* cesium sodium selenide Cs3NaSe (Pm-3m, No. 221): SOGGA (remark: without LO-TO splitting) top zone-centre optical mode 95 cm-1
* silver rubidium sulfide Ag3RbS2 (P-4m2, No. 115), under 0.5 GPa: HSE06 (remark: without LO-TO splitting) top zone-centre optical mode 235 cm-1
* TiSn2O6 (P-31m): HSE06 (remark: without LO-TO splitting) top zone-centre optical mode 736 cm-1
* intermetallic NbAu4 (I4/m, No. 87): r2SCAN (remark: without LO-TO splitting) top zone-centre optical mode 158 cm-1
* CdHg3S3Se (R3m, No. 160): PBEsol (remark: without LO-TO splitting) top zone-centre optical mode 278 cm-1
* Ti2MoC (C2/m), on the lattice of Ti2NbC: HISS (remark: without LO-TO splitting) top zone-centre optical mode 650 cm-1
* magnesium lead tin selenide MgPb3Sn2Se6 (P3m1, No. 156), [11-20]–[1-100] shear strain: +1.8%: r2SCAN (remark: without LO-TO splitting) top zone-centre optical mode 236 cm-1
* SiP (P-3m1), -0.5% biaxial strain in the (0001) plane: rev-vdW-DF2 (remark: without LO-TO splitting) top zone-centre optical mode 547 cm-1; vs experiment: unstrained SiP (Cmc21): highest zone-centre phonon = 554 cm⁻¹ (polarised Raman)
* LaScSbTe (R3m, No. 160): MACE-MPA-0 (machine-learned potential) (remark: without LO-TO splitting) top zone-centre optical mode 171 cm-1
* intermetallic Ag2Zn (I4/mmm, No. 139), biaxially strained by +2.4% in the (100) plane: optB88-vdW (remark: doubtful: the differences between the cells may be largely numerical noise or rounding; without LO-TO splitting) top zone-centre optical mode 165 cm-1
* Zn5Se4Te (I-4m2): Stillinger-Weber (force field) (remark: without LO-TO splitting) top zone-centre optical mode 331 cm-1
* copper cadmium lead sulfide Cu2CdPbS4 (I-42m, No. 121): PET-MAD-S 1.6 (machine-learned potential) (remark: without LO-TO splitting) top zone-centre optical mode 302 cm-1